compound  symmetry  method  atomic volume [Å³ per atom]  experimental value
In2GaAlAs3N  Pm  LDA  21.3  -
alpha-PbF₂  -  PET-MAD-S 1.6 (machine-learned potential)  16.1  volume 16.01 Å³/atom (diffraction)
yttrium aluminum gallium oxide Y₂AlGaO₆  R3̄  MACE-MPA-0 (machine-learned potential)  10.9  -
gallium aluminum phosphide Ga₄AlP₅  R3m  PET-OMat-S (machine-learned potential)  20.9  -
Ga₂SeS  P3m1  PET-OMAD-S+D3(BJ) (machine-learned potential)  21.5  -
alpha-BeCl₂  -  PET-OMAD-S+D3(BJ) (machine-learned potential)  20.7  volume 22.58 Å³/atom (diffraction)
titanium platinum silicide TiPtSi₂  Pmn2₁  PBE  15.5  -
AlAuAsBr  Cc  PBEsol  27.8  -
PtTaAs₂Br₂  Pm  PBE+D3(BJ)  22.3  -
Fe₂SeTe  P6̄m2  PBE  17.6  -
lead zirconium sulfide PbZrS₃  Pnma  PET-MAD-S 1.6 (machine-learned potential)  24.7  volume 23.63 Å³/atom (diffraction)
Al2In2PAs3  Amm2  PW91  25.4  -
niobium carbide Nb₃C₂  P4/mbm  r2SCAN  12.1  -
In3GaN4  Pm  PET-MAD-S 1.6 (machine-learned potential)  14.4  -
GeBiSbTe₄  P2₁/m  rev-vdW-DF2  31.9  -
CuAu₃Ag₂Sn₂ intermetallic  Pn3̄m  PET-OMat-S (machine-learned potential)  19.1  -